Q: What does hybrid DFT (HSE06) give for Sb replacing Ge in K<sub>3</sub>H<sub>2</sub>GeNO<sub>3</sub> in P-1 (site fraction 1/4)?
A: The unit cell dimension a is 6.426 Å, the lattice parameter b is 6.763 Å, the cell parameter along the c axis is 7.393 Å, the average nearest-neighbor distance at the 4-coordinate dopant site is 2.021 Å and the atomic volume change ΔΩ/Ω<sub>0</sub> is 2.975 %.

Task: estimate the DFT (r2SCAN) result for the Zr<sub>2</sub>CS MAX phase(11-20) surface (8.5-Å-thick slab).
Answer: surface energy 2.35 J m⁻²

Task: estimate the N12 result for the Zn<sub>2</sub>MgTe<sub>3</sub>(110) surface in Cmc2<sub>1</sub> (12.8-Å-thick slab).
Answer: theoretical lowest direct bandgap 1.995 eV

Q: What does TM give for Pb replacing Sn (site 3 of 3) in Sn<sub>4</sub>AlAg<sub>3</sub>Ca<sub>2</sub> in C222 (site fraction 1/12)?
A: The DOS near E<sub>F</sub> (about ±0.4 eV) is 0.229 states/eV per atom.

Q: What does hybrid DFT (HSE06) give for a nanosheet of Ge<sub>2</sub>SeTe in Pmc2<sub>1</sub> (3 layers thick) (remark: doubtful: the cells may differ in a second way, such as a distortion that only some of them made, so their differences needn't come from the stated change)?
A: The CBM depth below vacuum is 3.82 eV.

Task: estimate the r2SCAN+SOC result for VNbTa<sub>3</sub> in C2/m (remark: doubtful: it includes the strain energy of another functional's geometry).
Answer: heat of formation 0.04 eV/atom

Task: estimate the AM05 result for a neutral Au-on-Cu antisite (next to 2 Ag, 3 Au, 2 Cu and 3 Sn) in AgAu3Cu2Sn2 in Pm (32-atom cell, from the pure elements) (remark: doubtful: it includes the strain energy of another functional's geometry).
Answer: ΔE<sub>f</sub> -0.17 eV

Task: estimate the hybrid DFT (HSE06) result for a neutral Hf antisite on the Al site (site 2 of 2) in Hf<sub>3</sub>Al<sub>2</sub>Sr<sub>3</sub>O<sub>12</sub> in R3 (pure-element reservoirs, 40-atom supercell) (remark: doubtful: it includes the strain energy of another functional's geometry).
Answer: ΔE<sub>f</sub> 0.87 eV

Task: estimate the DFT (r2SCAN) result for CaRh2Al2 in P4/nmm.
Answer: theoretical energy gap 0.00 eV

Q: What does DFT (PBEsol) give for the Au<sub>2</sub>Zr(110) surface in I4/mmm (12.5-Å-thick slab)?
A: The surface energy is 1.30 J m⁻².

Task: estimate the DFT (r2SCAN) result for CsCl-type ZnSc.
Answer: unit cell dimension a 3.331 Å
As measured, it has a = 3.35 Å (diffraction).

Q: What does hybrid DFT (HSE06) give for Nb4Co4Si3Ge in P-43m?
A: The heat of formation is -0.54 eV/atom.

Q: What does rMS-RPBEl give for ZrTi3Ge2 in Fmm2?
A: The DOS near E<sub>F</sub> (about ±0.4 eV) is 0.663 states/eV per atom.

Task: estimate the DFT (r2SCAN) result for F substituting for N in δ-WN in P-6m2 (25% F).
Answer: cell parameter along the c axis 2.925 Å and atomic volume change ΔΩ/Ω<sub>0</sub> 7.543 %

Q: What does hybrid DFT (HSE06) give for Se replacing O (2-fold site) in W<sub>2</sub>NaRb<sub>3</sub>O<sub>8</sub> in P-3m1 (site fraction 1/24)?
A: The theoretical largest E<sub>g</sub> near the Fermi energy is 4.881 eV and the theoretical gap between the highest occupied and lowest unoccupied levels is 4.881 eV.

Q: What does DFT (PBEsol) give for the (001) surface of Fe2Pd5 in C2/c (7.0 Å film)?
A: The mean nearest-neighbor separation is 2.505 Å, the z<sub>max</sub> − z<sub>min</sub> of the slab's atomic positions is 6.096 Å and the separation of the closest pair of atoms is 2.439 Å.